According to rev-vdW-DF2, InAuO2 (#99) has an a-axis lattice constant of 3.978 Å, a unit-cell parameter c of 3.567 Å, a density of 10.11 g/cc and a mean nearest-neighbour distance of 2.213 Å.
According to PBE+U, Sr2EuI6 (#15) has an a-axis lattice constant of 18.17 Å, a unit-cell edge length b of 8.266 Å, a unit-cell parameter c of 11.94 Å and an angle between the a and c axes of the conventional cell of 113.4 °.
According to PBE, rhombohedral In2O3 has an a-axis lattice constant of 5.566 Å, a unit-cell parameter c of 14.73 Å, a density of 7.000 g/cc, a mean nearest-neighbour distance of 2.152 Å and a minimum pair distance r_min around In sites of 2.152 Å. In the lab, In2O3 (R-3c) shows a = 5.487, c = 14.51 Å (diffraction) and a density of 7.3115 g/cm³ (α, corundum).
According to PBEsol, zinc-blende HgTe has an a-axis lattice constant of 6.526 Å, a density of 7.842 g/cc and a mean nearest-neighbour distance of 2.826 Å. When HgTe (F-43m) is measured, a = 6.45 Å (cF8) and the density is 8.0855 g/cm³ (sphalerite, 298 K, X-ray density).
At the PBEsol level, MoNiCuAl (Pmmm) shows an a-axis lattice constant of 3.657 Å, a unit-cell edge length b of 3.697 Å, a unit-cell parameter c of 3.798 Å, a density of 7.926 g/cc, a mean nearest-neighbour distance of 2.600 Å and a smallest first-neighbour distance of copper of 2.600 Å.
At the r²SCAN level, TiZrPb2O6 (#99) (ε_biax = +1.2% in the (001) plane) shows an a-axis lattice constant of 4.062 Å, a unit-cell parameter c of 8.328 Å, a density of 7.848 g/cc, a mean nearest-neighbour distance of 2.082 Å, a smallest first-neighbour distance of oxygen of 1.780 Å and a longest center-to-vertex distance in the O coordination polyhedron of 2.161 Å.
At the r²SCAN level, fresnoite (TiBa2Si2O8) (ε_biax = +3% in the (001) plane) shows an a-axis lattice constant of 8.808 Å, a unit-cell parameter c of 5.057 Å, a density of 4.289 g/cc, a mean nearest-neighbour distance of 1.803 Å, a smallest first-neighbour distance of titanium of 1.687 Å and a longest center-to-vertex distance in the Ti coordination polyhedron of 1.687 Å. Experiment gives unstrained TiBa2Si2O8 (fresnoite, P4bm) a = 8.52, c = 5.21 Å (single crystal, X-ray diffraction) and a density of 4.45 g/cm³ (single crystal).
According to PBEsol, MnInO3 (#194) (ε_biax = -0.8% in the (0001) plane) (remark: not the ground state) has an a-axis lattice constant of 3.339 Å, a unit-cell parameter c of 11.83 Å, a density of 6.329 g/cc, a mean nearest-neighbour distance of 1.979 Å, a smallest first-neighbour distance of oxygen of 1.928 Å and a longest center-to-vertex distance in the O coordination polyhedron of 1.928 Å.
According to PBE, VTi3O8 (#8) (ε_biax = +0.5% in the (001) plane) has an a-axis lattice constant of 10.46 Å, a unit-cell edge length b of 3.837 Å, a unit-cell parameter c of 7.491 Å, a density of 3.832 g/cc, a mean nearest-neighbour distance of 1.888 Å and a smallest first-neighbour distance of titanium of 1.855 Å.
According to PBE+U, VScSr2O6 (#14) has an a-axis lattice constant of 5.650 Å, a unit-cell edge length b of 5.623 Å, a unit-cell parameter c of 9.735 Å and an angle between the a and c axes of the conventional cell of 125.4 °.
According to PBEsol, tetragonal PbTiO3 (P4mm) (+0.5% biaxial strain in the (001) plane) has an a-axis lattice constant of 3.894 Å, a unit-cell parameter c of 4.151 Å, a density of 7.993 g/cc, a mean nearest-neighbour distance of 2.002 Å, a smallest first-neighbour distance of oxygen of 1.778 Å and a longest center-to-vertex distance in the O coordination polyhedron of 1.975 Å. In the lab, unstrained PbTiO3 (P4mm) shows a density of 7.9 g/cm³ (single crystal). In the lab, unstrained PbTiO3 (tetragonal, P4mm) shows a = 3.904, c = 4.151 Å.
At the PBEsol level, Ir2PtNiSi4 (Pm) (-1.2% biaxial strain in the (100) plane) shows an a-axis lattice constant of 5.362 Å, a unit-cell edge length b of 3.456 Å, a unit-cell parameter c of 5.910 Å, a density of 11.38 g/cc, a mean nearest-neighbour distance of 2.366 Å and a smallest first-neighbour distance of platinum of 2.380 Å.
At the PBE+U level, VNiCaO4 (#59) shows an a-axis lattice constant of 6.010 Å, a unit-cell edge length b of 11.12 Å and a unit-cell parameter c of 5.122 Å.
According to PBEsol, CaSrSn2O6 (P4/mmm) (at 1.5 GPa) has an a-axis lattice constant of 4.027 Å, a unit-cell parameter c of 8.052 Å, a density of 5.865 g/cc, a mean nearest-neighbour distance of 2.175 Å, a smallest first-neighbour distance of strontium of 2.847 Å and a longest center-to-vertex distance in the Sr coordination polyhedron of 2.871 Å.
At the PBEsol level, D022 TiAl3 (I4/mmm) shows an a-axis lattice constant of 3.818 Å, a unit-cell parameter c of 8.547 Å, a density of 3.434 g/cc and a mean nearest-neighbour distance of 2.700 Å. Measurements on TiAl3 (I4/mmm) find a = 3.85, c = 8.6 Å (TiAl3 type (DO22)) and a density of 3.4 g/cm³.
According to LDA, K2SeO (P63mc) (+1.6% uniaxial strain along [0001]) has an a-axis lattice constant of 4.626 Å, a unit-cell parameter c of 9.923 Å, a density of 3.127 g/cc, a mean nearest-neighbour distance of 2.356 Å, a smallest first-neighbour distance of potassium of 2.713 Å and a longest center-to-vertex distance in the K coordination polyhedron of 3.576 Å.